Computed values

Calculations on EuCuCoP2 (I-4m2) with MACE-MPA-0 (machine-learned potential) yield a volume of 15.4 Å³/atom.
Calculations on ScTiNi4 (F-43m, No. 216) with DFT (r2SCAN) yield a volume of 12.8 Å³/atom.
With MACE-MPA-0 (machine-learned potential), we obtain for Ag2AuCu (P4/mmm) a volume of 16.5 Å³/atom.
With DFT (PBEsol), we obtain for Mg2ZnCdTe4 (Pm, No. 6) (+1.2% (001) biaxial strain) a volume of 32.5 Å³/atom.
Calculations on BaNiO3 (Pm-3m) with DFT (r2SCAN) yield a volume of 12.0 Å³/atom. Experimentally, BaNiO3 (P63mc) has a volume of 13.20 Å³/atom (diffraction).
With DFT (r2SCAN), we obtain for TaMoAu2 (Cmmm) a volume of 16.8 Å³/atom.
Calculations on Hf2RuN3 (Immm, No. 71) with HISS yield a volume of 11.0 Å³/atom.
With HSE12s, we obtain for AuSnSb (P3m1) (at 6 GPa) a volume of 23.0 Å³/atom.